Task: estimate the revPBE+D3 result for PbB4O7 (lead tetraborate) in Pmn21, no. 31.
Answer: volume 9 Å³ per atom
When it is measured, the volume is 8.58 Å³/atom (293 K, diffraction).